First-principles data

SrGaSnH (space group P3m1) by MACE-MPA-0 (machine-learned potential) (remark: without LO-TO splitting) => highest zone-center phonon frequency 1131 cm⁻¹
Nb1 P1 (space group #109), under an applied pressure of 6 GPa by PET-OMAD-S (machine-learned potential) (remark: without LO-TO splitting) => highest zone-center phonon frequency 398 cm⁻¹ [measured: Nb1 P1 (I41md) at ambient pressure: highest zone-centre phonon 391 cm⁻¹ (single crystal, Raman at room temperature)]
B2 AuZn, under an applied pressure of 20 GPa by r²SCAN => density of states within about 0.2 eV of the Fermi level 0.213 states/eV per atom, mean Fermi velocity 15.52 10⁵ m/s, Drude plasma energy (mean over directions) 10.07 eV, resistivity times mean free path, ρλ (mean over directions) 7.771 10⁻¹⁶ Ω m²
CdCl2-type CdBr2 (space group #166) by PBE+D3(BJ) (remark: without LO-TO splitting) => highest zone-center phonon frequency 160 cm⁻¹
alpha-Ta2C (space group #164) by PET-OMat-S (machine-learned potential) => formation energy -0.6 eV per atom [measured: formation enthalpy -48.5 kcal/mol, or -0.701 eV/atom (298 K)]
As1 Ta1 (space group #109) by GGA-PBEsol => bulk modulus 191 GPa
Ga3 Ta1 (space group #139), (001)-plane biaxial strain: -1.2% by PBEsol+SOC => density of states within about 0.2 eV of the Fermi level 0.183 states/eV per atom, mean Fermi velocity 3.640 10⁵ m/s
ordered In0.5Ga0.5N (space group #115) by GW (G0W0 from PBE) => calculated smallest direct gap 0.896 eV [measured: In0.5Ga0.5N (alloy, wurtzite, P63mc): band gap 1.75 eV (film, 295 K, optical absorption)]
LiScS2 (space group R-3m), at 2 GPa by MS2 => hole mass (harmonic mean over directions) 0.621 m_e
Co1 Cu1 Ga2 (space group #225) by GGA-PBEsol => density of states within about 0.2 eV of the Fermi level 0.521 states/eV per atom, mean Fermi velocity 5.708 10⁵ m/s, shear modulus (Hill average) 40.22 GPa, Young's modulus (Hill average) 111.4 GPa, elastic constant C11 176.4 GPa, elastic constant C12 154.4 GPa
BGa2AlN4 (space group P-42m) by GGA-PBEsol => elastic constant C13 167.5 GPa, elastic constant C33 332.1 GPa, elastic constant C44 188.2 GPa, Poisson's ratio (Hill average) 0.242, Vickers hardness (empirical estimate) 21.25 GPa, longitudinal speed of sound in a polycrystal 9.047 km/s
RuB2 (space group Pmmn) by GGA-PBE => calculated band gap 0.0 eV [measured: band gap 0 eV (a metal, no gap)]
GaAl2P2As (space group Cm) by GGA-PBEsol => volume 21 Å³ per atom
Li8I7Cl (space group Fm-3m) by r²SCAN => mean electron effective mass 0.44 electron masses
Be1 Se1 Te1 Zn1 (space group #156), (0001)-plane biaxial strain: +1.5% by GGA-PBEsol => strain normal to the (0001) plane -0.656 %
ordered Ta0.5Nb0.5Mo (space group #225) by GGA-PBEsol => elastic Debye temperature 365.0 K